First-principles data

Formula, Symmetry, Case, Method, Remark, Result, measured
PbFeO2, P4/mmm, -, PBEsol, doubtful: it includes the strain energy of another functional's geometry, enthalpy of formation -1.02 eV atom⁻¹, -
Mg2PBr, "R3m, #160", (11-20)-plane biaxial strain: -1%, GW (G₀W₀@PBE), -, calculated minimum vertical band gap 1.303 eV, -
Cu2GaBTe4, I-4, -, PET-OMAD-S (machine-learned potential), -, cell volume per atom 24.1 Å³/atom, -
B2 AuMg, "Pm-3m, #221", -, rVV10, -, cell volume per atom 18.3 Å³/atom, volume 17.31 Å³/atom (diffraction)
CaGa2, P6/mmm, -, PBE, -, N(E_F) 0.422 states/eV per atom; average electron speed at the Fermi level 7.323 10⁵ m/s, -
wurtzite GaAs, -, -, r2SCAN, -, frequency of the lowest Γ-point optical mode (negative values denote imaginary frequencies) 60.31 1/cm, -
SrCaHf2O6, "P4/mmm, #123", under 3 GPa pressure, MACE-MPA-0 (machine-learned potential), -, cell volume per atom 13.8 Å³/atom, -
hexagonal close-packed W, -, -, PBE, -, frequency of the lowest Γ-point optical mode (negative values denote imaginary frequencies) 32.45 1/cm, -
ScPtSb, F-43m, on the lattice of ScNiSb, GW (G₀W₀@PBE), -, calculated band-gap energy 1.11 eV, -
Sm2O3, "P-3m1, #164", -, LDA, -, average DOS within approximately ±0.2 eV of the Fermi level 3.107 states/eV per atom; spin polarisation near the Fermi level 100 %; largest local magnetic moment (spin contribution) 5.071 μB, -
wurtzite SiC, -, "ε_[0001] = -1.5%, uniaxial", non-SCC DFTB (tight binding), -, cell volume per atom 10.4 Å³/atom, unstrained SiC (P63mc): volume 10.34 Å³/atom (diffraction)
BaAlSiH, P3m1, -1% biaxial strain in the (0001) plane, PBE, -, lattice strain Δd/d_0 of the (0001) planes 0.735 %, -
Ta2CN, "P3m1, #156", "ε_biax = -3% in the (0001) plane, all other strains zero", MACE-MPA-0 (machine-learned potential), -, strain energy E_s 38.16 meV/atom; average in-plane stress (σ_xx + σ_yy)/2 (tensile > 0) -17.71 GPa, -
Na2CsS3, "Amm2, #38", -, PBE, -, cell volume per atom 31.0 Å³/atom, -
LaYO3, "P3m1, #156", "ε_[0001] = -1%, uniaxial", PBEsol, doubtful, direction-averaged hole mass m_h (harmonic mean) 3.506 m0, -
Ge3SiO8, "R-3, #148", "ε_[1-100] = +0.8%, uniaxial", PBEsol, -, cell volume per atom 8.4 Å³/atom, -
InGa3O6, "R32, #155", -, PBEsol, -, cell volume per atom 10.5 Å³/atom, -
CoPdPt2Ge2Si2, I4mm, +0.5% biaxial strain in the (001) plane, PET-OMAD-S (machine-learned potential), -, strain energy E_s 0.545 meV/atom; average in-plane stress (σ_xx + σ_yy)/2 (tensile > 0) 1.210 GPa, -
ScNi6AsP3, "P-6m2, #187", "ε_[0001] = -1.2%, uniaxial", PBE, -, cell volume per atom 12.5 Å³/atom, -
GeSi2N4, "P2_1/m, #11", under 5 GPa pressure, vdW-DF-C09, -, electron effective mass m* 0.48 m0, -
ScNbO4, "Cmmm, #65", -, PBEsol, -, cell volume per atom 11.7 Å³/atom, -
ScGa5N6, "P3m1, #156", -, HSE06, -, calculated band-gap energy 3.53 eV, -
AgP2BiSe6, -, freestanding sheet, r2SCAN, doubtful, ionization potential (IP) 5.99 eV, -
orthorhombic tridymite (SiO2), "C222_1, #20", "ε_[010] = -1.5%, uniaxial", PBE, -, cell volume per atom 15.6 Å³/atom, unstrained SiO2 (C2221): volume 15.08 Å³/atom (diffraction)
Li2NbAsO6, R3, -, mBJ, -, electron effective mass m* 1.71 m0, -
CdHgZnS3, "Imm2, #44", -, PBEsol, without LO-TO splitting, highest phonon wavenumber at q = 0 (without LO–TO splitting) 297 1/cm, -
NiCuZn2, "Pmmm, #47", "ε_biax = +2.4% in the (010) plane, all other strains zero", PET-OMat-S (machine-learned potential), -, frequency of the lowest Γ-point optical mode (negative values denote imaginary frequencies) 121.7 1/cm, -
Hf2TiVN4, "P4mm, #99", under 2 GPa pressure, r2SCAN, -, average DOS within approximately ±0.2 eV of the Fermi level 0.488 states/eV per atom, -
rhombohedral double perovskite Ba2BiTaO6, -, (10-10)-plane biaxial strain: +0.8%, HSE06@PBE, "doubtful: the cells may differ in a second way, such as a distortion that only some of them made, so their differences needn't come from the stated change", calculated minimum vertical band gap 3.611 eV, "Ba2BiTaO6 (R-3): band gap 3.2 eV (film, 40 nm, optical absorption)"
hexagonal GaN, -, (11-20)-plane biaxial strain: +1.5%, HSE06@PBE, -, calculated minimum vertical band gap 2.659 eV, "unstrained GaN (wurtzite, P63mc): band gap 3.42 eV (300 K)"
SrHg, "Pm-3m, #221", -, r2SCAN, -, cell parameter a 3.975 Å; crystallographic density D_x 7.622 g/cm^3; mean nearest-neighbour distance 3.442 Å, a = 3.93 Å (CsCl type)
HfNb4C2N3, R3m, -, PBE, -, enthalpy of formation -1.01 eV atom⁻¹, -